{"compound": "Sr2Pb3", "space_group": "P4/mbm", "system": "(100) surface, 8.4 Å film", "method": "optB88-vdW", "DOS near E_F (about ±0.2 eV) [states/eV per atom]": 0.694}
{"compound": "titanium", "system": "(10-10)-oriented slab, ≈10 Å thick, Ti → Nb substitution at the outermost Ti sites", "method": "PBE", "computed band gap [eV]": 0.00}
{"compound": "ordered NbMoSe2.5Te1.5", "space_group": "Pm, #6", "system": "neutral Vac_Se defect (site 5 of 5), relative to the pure elements, supercell of 24 atoms", "method": "PBE+D3(BJ)", "formation energy E_f [eV]": 2.86}
{"compound": "YScInN3", "space_group": "Imm2, #44", "system": "Zn_In defect, site fraction 1/5", "method": "PBE", "substitution energy [eV]": 1.03}
{"compound": "(11-20)-oriented molybdenum phosphide surface", "space_group": "P-6m2, #187", "system": "slab thickness = 4.8 Å", "method": "LDA", "WF [eV]": 4.95}
{"compound": "H8AsPF2", "space_group": "Cm, #8", "method": "HSE06@PBE", "computed band gap [eV]": 6.06}
{"compound": "sodium molybdate", "space_group": "I41/amd, #141", "system": "F_O defect, site fraction 1/16", "method": "PBEsol", "net magnetic moment of the simulation cell (spin only) [μ_B]": 1, "maximum local spin moment [μ_B]": 0.658}
{"compound": "B1 yttrium nitride", "method": "LDA", "v_L (polycrystal) [km s⁻¹]": 7.748, "aggregate shear-wave velocity V_S [km s⁻¹]": 4.721, "θ_D from the mean sound velocity [K]": 643.4}
{"compound": "HfSnS4", "space_group": "P3m1", "system": "neutral S vacancy (site 1 of 4), 24-atom cell", "method": "rev-vdW-DF2", "computed largest energy gap near the Fermi level [eV]": 0.602, "computed electronic gap between occupied and empty levels [eV]": 0.602}
{"compound": "Sn2SeS3", "space_group": "P-3m1", "system": "sheet, 3 layers", "method": "LDA", "remark": "doubtful", "harmonic average of the effective mass of holes over crystal directions [m_0]": 0.552}
{"compound": "WMoN2", "space_group": "P63/mmc", "system": "neutral Mo-on-W antisite, 32-atom cell, from the pure elements", "method": "PBE", "formation energy E_f [eV]": -0.60}
{"compound": "Ru2CoNi", "space_group": "Pmmm, #47", "method": "PBEsol", "remark": "doubtful", "magnetization M [μ_B/atom]": 0.33}
{"compound": "(010)-oriented NbW3Ti2C6 surface", "space_group": "C2/m, #12", "system": "slab thickness = 4.6 Å", "method": "PBEsol", "surface energy [J/m2]": 3.33}
{"compound": "β-lithium aluminide", "system": "neutral Vac_Al defect, 32-atom simulation cell", "method": "LDA", "DOS near E_F (about ±0.4 eV) [states/eV per atom]": 0.191}
{"compound": "MgBi2TiS6", "space_group": "R3, #146", "system": "Zn_Bi defect (site 2 of 2), site fraction 1/6", "method": "LDA", "remark": "doubtful: it includes the strain energy of another functional's geometry", "substitution energy [eV]": 0.64}
{"compound": "Pt4SeS7", "system": "sheet", "method": "LAK", "remark": "doubtful", "CBM depth below vacuum [eV]": 4.71}
{"compound": "VCo3N", "space_group": "P4/mmm, #123", "method": "PBEsol", "average volume per atom [Å³/atom]": 10.1}
{"compound": "(101)-oriented L10 NiCu surface", "system": "slab thickness = 8.0 Å", "method": "PBE", "WF [eV]": 5.00}
{"compound": "lanthanum tantalate", "space_group": "Cmc21, #36", "measured": "a = 3.935, b = 14.757, c = 5.633 Å (diffraction, on the paper's own axes)", "method": "PBE", "a-axis lattice constant [Å]": 3.974, "b-axis length [Å]": 14.97, "c [Å]": 5.668, "volumetric mass density [g/cm^3]": 7.564, "mean nearest-neighbour distance [Å]": 2.039, "closest atom–atom distance [Å]": 1.924}
{"compound": "PdTe2", "space_group": "P-3m1", "system": "(10-10) surface, 7.1 Å film", "method": "WC", "WF [eV]": 4.80}
{"compound": "PtTe", "space_group": "R-3m", "system": "sheet, 1 layer", "method": "LDA", "DOS near E_F (about ±0.2 eV) [states/eV per atom]": 0.600}
{"compound": "(11-20)-oriented CoCuGa3 surface", "space_group": "P3m1, #156", "system": "slab thickness = 6.2 Å", "method": "PBE", "mean nearest-neighbour distance [Å]": 2.439, "film thickness t from the outermost nuclear positions [Å]": 4.339, "closest atom–atom distance [Å]": 2.359}
{"compound": "ordered W0.75Mo0.25SSe", "space_group": "Pmm2, #25", "system": "Te_Se defect (site 1 of 2), site fraction 1/8", "method": "HSE06@PBE", "computed largest energy gap near the Fermi level [eV]": 1.158, "computed electronic gap between occupied and empty levels [eV]": 1.158}
{"compound": "Heusler TiFe2Sn", "method": "r²SCAN", "DOS near E_F (about ±0.4 eV) [states/eV per atom]": 0.134}